Calculated properties

B19 WIr by HSE06 → mean atomic volume 14.7 Å3/atom; vs measured: volume 14.78 Å³/atom (diffraction)
CdIn2SiO6 [R3, no. 146] by MACE-MPA-0 (machine-learned potential) → mean atomic volume 11.8 Å3/atom
SbAs3O4F4 [P1, no. 1] by LDA → mean atomic volume 14.7 Å3/atom
Mg3Ir2Ag [P4/mmm, no. 123] by PBEsol → mean atomic volume 15.5 Å3/atom
Ba2YZrO6 [C2/m, no. 12] by r2SCAN → mean atomic volume 15.9 Å3/atom
VCu [Pm-3m, no. 221] by PBEsol → mean atomic volume 12.4 Å3/atom
Mg2SeTe [R-3m, no. 166], at a pressure of 2 GPa by PBEsol → mean atomic volume 22.2 Å3/atom
Mg4Cu3Ga [P4/mmm, no. 123] by r2SCAN+SOC → mean atomic volume 15.9 Å3/atom
TiVGaAl [Pmmm] by HISS → mean atomic volume 14.7 Å3/atom
InGa3Sb2As2 [R3m, no. 160] by r2SCAN+SOC → mean atomic volume 27.2 Å3/atom
In2ZrCl6 [P-3m1, no. 164] by LDA → mean atomic volume 24.7 Å3/atom
CdYSn2 [P4/mmm, no. 123] by r2SCAN → mean atomic volume 24.8 Å3/atom